DFT results

## Rh2MnIn (P4/mmm), spins parallel
r²SCAN results
largest spin moment on one atom: 3.905 μB

## Ru2B3 (P63/mmc, #194)
r2SCAN-L results
volume: 9.5 Å³ per atom
observed: volume 9.36 Å³/atom (diffraction)